Ba₂RuPbO₆ (P4/mmm) was studied in SCAN, where its density of states within about 0.2 eV of the Fermi level equals 0.149 states/eV per atom, its spin polarisation near the Fermi level equals -41.53 % and its largest spin moment on one atom equals 1.878 μB.
Within DFT-PBE, LaLuCO (R3m) (remark: without LO-TO splitting) is found to have a highest zone-center phonon of 530 cm-1.
An atomically thin sheet of InSbTe₃ (+3% biaxial strain in its plane) was studied in DFT-r2SCAN, where its work function equals 5.28 eV.
Within rigid-ion Morse (force field), Sn₃SiO₈ (Immm) (Imm2 order) is found to have an energy relative to the Immm order of 0.000 meV/atom.
Within DFT-PBEsol, CdMgSe₂ (Cm) is found to have a hole mass (harmonic mean over directions) of 0.341 m_e.
Within PET-OMat-S (machine-learned potential), VWGe4 (Pmc21) is found to have a volume of 15.8 Å³/atom.
PbHfO₃ (P4mm) (-1.6% uniaxial strain along [001]) was studied in DFT-PBEsol, where its energy relative to the unstrained cell equals 2.181 meV/atom and its uniaxial stress, positive in tension equals -3.314 GPa.
Ga₆PAs₃Sb₂ (P3m1) (on the lattice of In6PAs3Sb2) was studied in DFT-r2SCAN, where its density of states within about 0.4 eV of the Fermi level equals 0.431 states/eV per atom.
Within WC, elpasolite (K₂NaAlF₆) (+2% biaxial strain in the (111) plane) (remark: doubtful) is found to have a hole mass (harmonic mean over directions) of 3.866 m_e.
Within DFT (LDA), HgZnBiBr (P3m1) is found to have a density of states within about 0.2 eV of the Fermi level of 0.193 states/eV per atom and a mean Fermi velocity of 4.470 10⁵ m/s.
Within DFT (LDA), AlSb (Pa-3) is found to have a volume of 25.9 Å³/atom. When AlSb (F-43m) is measured, the volume is 28.86 Å³/atom (diffraction).
Within revTPSS, Ga₈N₅P₃ (P3m1) is found to have a theoretical band gap of 0.00 eV.
Al₂PAs (R3m) (-1.2% biaxial strain in the (11-20) plane) was studied in GFN1-xTB (tight binding), where its energy relative to the unstrained cell equals 2.570 meV/atom and its mean in-plane stress, positive in tension equals -1.604 GPa.
Within DFT-PBEsol, Al5P4As (I-4) (-3% biaxial strain in the (001) plane) is found to have a hole mass (harmonic mean over directions) of 0.330 m_e, an energy relative to the unstrained cell of 15.39 meV/atom and a mean in-plane stress, positive in tension of -4.017 GPa.
YInSi2O7 (C2) was studied in HSE06@PBE, where its theoretical smallest direct gap equals 5.227 eV.
Within MACE-MPA-0 (machine-learned potential), LiCuH₂ (P6₃/mmc) is found to have a formation energy of -0.05 eV/atom.
rutile SnO2 (P42/mnm) was studied in HSE06@PBE, where its theoretical smallest direct gap equals 2.725 eV. Experimentally, it has a band gap of 3.6 eV (tetragonal).
An atomically thin sheet of W₂MoS₃Se₃ (+3.6% uniaxial strain in its plane, at right angles to a shortest lattice vector, other dimensions held) was studied in DFT-r2SCAN, where its energy relative to the unstrained cell equals 15.21 meV/atom and its uniaxial stress, positive in tension equals 4.355 N/m.
Within CHGNet 0.3.0 (machine-learned potential), BaPd₂P₂ (P4/mmm) is found to have a lowest optical phonon at the zone centre (negative if imaginary) of -78.11 cm⁻¹.
Within PBE0@PBE, BaSrZr₂O₆ (P4/mmm) (+3.6% biaxial strain in the (001) plane) is found to have a theoretical band gap of 5.55 eV.
Sb4STe5 (Pm) was studied in PBEsol+D3, where its volume equals 30.0 Å³/atom.
zinc-blende GaP (+1% uniaxial strain along [110]) was studied in GFN1-xTB (tight binding), where its energy relative to the unstrained cell equals 0.716 meV/atom and its uniaxial stress, positive in tension equals 1.014 GPa.
epsilon-FeSi (P213) was studied in PET-OMat-S (machine-learned potential), where its formation energy equals -0.51 eV/atom. When it is measured, the formation enthalpy is -18.8 kcal/mol, or -0.408 eV/atom (293 K, aluminium solution calorimetry).
Within PBE+U, Li₄NiF₇ (Pmn2₁) is found to have a magnetic moment of 0.00 μB/atom.
MgO (Fm-3m) (+3% biaxial strain in the (111) plane, other dimensions held) was studied in DFT-r2SCAN, where its energy relative to the unstrained cell equals 21.34 meV/atom and its mean in-plane stress, positive in tension equals 11.51 GPa.
Within revTPSS, InGa3Se4 (P3m1) is found to have an electron effective mass of 0.10 m_e.
ZnAl (R-3m) (+2% biaxial strain in the (0001) plane) was studied in DFT-PBE (remark: doubtful), where its energy relative to the unstrained cell equals 3.181 meV/atom.
Al₆Se₅S (Cm) was studied in rev-vdW-DF2 (remark: doubtful), where its electron effective mass equals 0.43 m_e.
HgZnS₂ (P3m1) (+2% biaxial strain in the (11-20) plane, other dimensions held) was studied in DFT-PBEsol, where its theoretical band gap equals 0.24 eV.
wurtzite CdSe (P63mc) (-3% uniaxial strain along [0001]) was studied in DFT-PBEsol, where its volume equals 27.7 Å³/atom. When unstrained CdSe (P63mc) is measured, the volume is 28.05 Å³/atom (diffraction).
NiCu₄Al₅ (C2/m) (on the lattice of AgCu4Al5) was studied in DFT-PBE, where its mean distance to the nearest neighbour equals 2.506 Å and its mean distance from the Ni site to its 10 nearest neighbours equals 2.572 Å.
Bi₂O₂Te (I4/mmm) was studied in DFT-PBE, where its volume equals 20.9 Å³/atom.